Simulation summary

According to hybrid DFT (HSE06), the silver zinc chloride Ag2ZnCl4 (No. 82) has a computed smallest direct gap of 3.846 eV.

Experiment gives PbHfO3 (perovskite, Pbam) a band gap of 3.4 eV (optical measurement). At the DFT (r2SCAN) level, PbHfO3 (R-3) shows a computed smallest direct gap of 4.197 eV.

According to DSH, the sodium lutetium oxide NaLuO2 (No. 194) (at 6 GPa) has a computed smallest direct gap of 7.496 eV.

According to SCAN, the barium aluminum tantalum oxide Ba2AlTaO6 (No. 225) (uniaxial ε_[001] = +1.5%, ε_⊥ = 0) has a computed smallest direct gap of 3.973 eV.

At the hybrid DFT (HSE06) level, the rubidium gold sulfide RbAuS (No. 63) shows a computed smallest direct gap of 3.146 eV.

According to DFT (r2SCAN), the rubidium magnesium antimonide RbMg4Sb3 (No. 123) has a computed smallest direct gap of 1.494 eV.

At the hybrid DFT (HSE06) level, SSc4Se3Te2 (No. 5) (under biaxial strain of +2% in the (010) plane, other dimensions fixed) shows a computed smallest direct gap of 1.937 eV, an energy relative to the unstrained cell of 9.077 meV/atom and a mean in-plane stress, positive in tension of 2.621 GPa.

Measurements on unstrained Li2CdSnS4 (Pmn21) find a band gap of 3.26 eV (powder, diffuse reflectance). At the DFT (r2SCAN) level, Li2CdSnS4 (I-42m) (-1.5% biaxial strain in the (001) plane) shows a computed smallest direct gap of 2.421 eV.

At the hybrid DFT (HSE06) level, the magnesium mercury oxide Mg2HgO3 (No. 47) (remark: doubtful) shows a computed smallest direct gap of 1.304 eV.

According to M06-SX, ordered Ge0.75Si0.25 (No. 115) has a computed smallest direct gap of 1.199 eV.

At the HSE06@PBE level, CaMg2Sb2 (P-3m1) (at 4 GPa) shows a computed smallest direct gap of 2.035 eV.

According to rVV10, the bismuth bromide BiBr3 (No. 12) (under biaxial strain of +1% in the (001) plane, other dimensions fixed) has a computed smallest direct gap of 2.444 eV.

According to hybrid DFT (HSE06), the strontium scandium tantalum oxide Sr2ScTaO6 (No. 123) (fixed Ba2ScTaO6 cell) has a computed smallest direct gap of 4.670 eV.

According to DSH, the sodium silver arsenide Na2AgAs (No. 63) has a computed smallest direct gap of 1.383 eV.

Measurements on unstrained CdSe (zincblende, F-43m) find a band gap of 1.7 eV (300 K). According to MN15, zinc-blende CdSe (uniaxially strained by +1.5% along [111]) has a computed smallest direct gap of 2.423 eV.

At the hybrid DFT (HSE06) level, Pb3S5SeSn3 (No. 8) (under biaxial strain of +1.5% in the (100) plane, other dimensions fixed) shows a computed smallest direct gap of 1.485 eV, an energy relative to the unstrained cell of 2.541 meV/atom and a mean in-plane stress, positive in tension of 0.925 GPa.

At the hybrid DFT (HSE06) level, AgLaOS (No. 67) shows a computed smallest direct gap of 2.807 eV.

At the hybrid DFT (HSE06) level, thortveitite-type O7Sc2Si2 (under biaxial strain of +2.4% in the (001) plane, other dimensions fixed) shows a computed smallest direct gap of 6.369 eV.

At the HSE06+D3(BJ) level, HfSSe (P3m1) (at 1.5 GPa) shows a computed smallest direct gap of 1.750 eV.

At the GW (G₀W₀@HSE06) level, As2F2O6Zr (No. 164) shows a computed smallest direct gap of 7.466 eV.

At the DFT-PBEsol level, ILaO4Y2 (No. 123) (fixed LaSb2O4I cell) shows a computed smallest direct gap of 1.809 eV.

At the GW (G₀W₀@r²SCAN) level, K4PdP2S8 (P-1) shows a computed smallest direct gap of 3.682 eV.

According to hybrid DFT (HSE06), CsHIRb3Te (No. 44) has a computed smallest direct gap of 2.848 eV.

At the N12-SX level, ordered In0.375Ga0.625N (No. 156) shows a computed smallest direct gap of 1.616 eV.

According to hybrid DFT (HSE06), palmierite-type Ba3O8P2 (sheared by +6.75% between the [1-100] and [11-20] axes) has a computed smallest direct gap of 7.043 eV.

At the hybrid DFT (HSE06) level, B5P2AsSb2 (R3m) shows a computed smallest direct gap of 1.938 eV.

At the hybrid DFT (HSE06) level, Cu2H2OS (No. 31) shows a computed smallest direct gap of 2.431 eV.

According to r²SCAN+SOC, Cu4S3Se3Zr2 (No. 8) (-1.5% equibiaxial strain in (001)) has a computed smallest direct gap of 0.633 eV.

At the GW (G₀W₀@r²SCAN) level, BiC2O3 (No. 12) (-0.8% equibiaxial strain in (100)) shows a computed smallest direct gap of 4.398 eV.

At the PBEsol0 level, intermetallic ZrAuAl (No. 216) shows a computed smallest direct gap of 1.484 eV.

According to DFT-PBEsol, the magnesium vanadium oxide Mg2V2O7 (No. 12) (under biaxial strain of -1.5% in the (100) plane, other dimensions fixed) has a computed smallest direct gap of 2.764 eV.

At the PBEsol0+SOC level, the lead tin sulfide Pb3SnS4 (No. 166) (at 6 GPa) (remark: doubtful: the k-mesh, or the interpolation on it, may be too coarse) shows a computed smallest direct gap of 0.841 eV.